Formula & Symmetry & Case & lab value & Theory & Remark & Result \\
\hline
NbNiSi3 & Cmmm & +1.6% uniaxial strain along [001], other dimensions held & - & r2SCAN & - & mean distance to the closest neighbouring atom 2.283 Å; minimum first-shell coordination distance d_min of Nb 2.730 Å; maximum first-shell bond length around niobium 3.343 Å \\
ZrTeS2 & Pm & +1% biaxial strain parallel to (001) & - & r2SCAN+D3(BJ) & - & unit-cell parameter a 5.538 Å; unit cell dimension b 3.796 Å; unit-cell edge length c 9.331 Å; mass per unit volume 4.827 g/cm³; mean distance to the closest neighbouring atom 2.478 Å; minimum first-shell coordination distance d_min of S 2.060 Å \\
Ru2B3 & P63/mmc & at 5 GPa & Ru2B3 (P63/mmc) at ambient pressure: volume 9.36 Å³/atom (diffraction) & PBEsol & - & cell volume per atom 9 A^3/atom \\
Al2In2ScSb5 & R3m & - & - & PBEsol & doubtful: the gap is so narrow that the bands may be inverted & hole conductivity effective mass (directional harmonic mean) 0.136 mₑ \\
V2WC & Cmcm & - & - & MS-B86bl & - & mean density of states in a window of roughly ±0.2 eV centred on EF 0.454 states/eV per atom \\
KCuC2 & P4/mmm & - & - & r2SCAN+D3(BJ) & - & hole conductivity effective mass (directional harmonic mean) 1.019 mₑ \\
ordered Y2PTe0.25Se0.75 & Imm2 & 2 GPa & - & PBEsol & - & calculated bandgap energy 0.0 eV \\
AgCaTeF & P4/nmm & uniaxial [001] strain of +0.5% & - & PBEsol & - & cell volume per atom 20 A^3/atom \\
D019 Co3Mo & - & +0.5% biaxial strain parallel to (0001) & - & PBEsol+DMFT & - & maximum long-time d-shell magnetic moment in the paramagnetic phase 0.240 μB; largest unscreened (instantaneous) d-shell local moment 1.768 μB; ratio of the quasiparticle effective mass to the band mass 1.538 \\
Rb2MnI6 & Fm-3m & - & - & PBEsol & - & Voigt–Reuss–Hill shear modulus 4.51 GPa; modulus of elasticity (Hill average) 12.16 GPa; elastic modulus C11 15.83 GPa; elastic modulus C12 12.26 GPa; elastic modulus C44 8.23 GPa; highest spin magnetic moment among all atomic sites 3.274 μB \\
Pb3PtBa & I4mm & - & - & BEEF-vdW & - & E_f -0.4 eV/atom \\
Pb4CuMnSc2 & Amm2 & - & - & PBEsol+DMFT & - & maximum long-time d-shell magnetic moment in the paramagnetic phase 3.326 μB; largest unscreened (instantaneous) d-shell local moment 3.509 μB \\
PdRhP & P4/nmm & - & - & SCAN+rVV10 & - & cell volume per atom 14 A^3/atom \\
beta-acetonitrile (C2H3N) & Cmc2_1 & 1 GPa & C2H3N (Cmc21): a = 6.187, b = 5.282, c = 7.887 Å (206 K, diffraction, on the paper's own axes) & HSE06+D3 & - & unit-cell parameter a 5.807 Å; unit cell dimension b 5.088 Å; unit-cell edge length c 7.548 Å; mass per unit volume 1.223 g/cm³; mean distance to the closest neighbouring atom 1.111 Å; minimum first-shell coordination distance d_min of N 1.154 Å \\
TiCu2Al & P63/mmc & -0.75% biaxial strain in the (0001) plane & - & r2SCAN-L & - & mean density of states in a window of roughly ±0.2 eV centred on EF 0.462 states/eV per atom; E_strained − E_unstrained 1.254 meV/atom; average in-plane stress (tensile positive) -2.331 GPa \\
NiSn4 & P3121 & - & - & PBEsol & - & E_f -0.1 eV/atom \\
Tl2SnSeTe & P21/m & on the lattice of K2SnSeTe & - & HSE06 & - & calculated direct gap Eg,dir 0.913 eV; median photon energy of the optical transitions 3.271 eV \\
C14H14Cl2ZnN2O & P-1 & - & - & HSE06+D3 & doubtful & me* 5.24 mₑ \\
Y6As2Sb3Bi & C2/m & - & - & PET-OMAD-S (machine-learned potential) & - & lowest zone-centre optic mode frequency (negative when imaginary) 50.25 cm⁻¹ \\
AlNbHf2 & Cmcm & - & - & r2SCAN+SOC & - & cell volume per atom 19 A^3/atom \\
ordered LiIn0.5Ga0.5SeTe & C2 & - & - & rVV10 & - & hole conductivity effective mass (directional harmonic mean) 0.358 mₑ \\
Ni3CoHf2Si4 & Cm & - & - & r2SCAN & - & minimum first-shell coordination distance d_min of Ni 2.225 Å; maximum first-shell bond length around nickel 2.256 Å \\
HgSbAs & R3m & - & - & HSE06+D3(BJ) & - & mean density of states in a window of roughly ±0.2 eV centred on EF 0.172 states/eV per atom; avg. Fermi velocity vF 7.125 10⁵ m/s \\
CsAg2AuS2 & C2/c & - & - & MACE-MPA-0 (machine-learned potential) & - & cell volume per atom 32 A^3/atom \\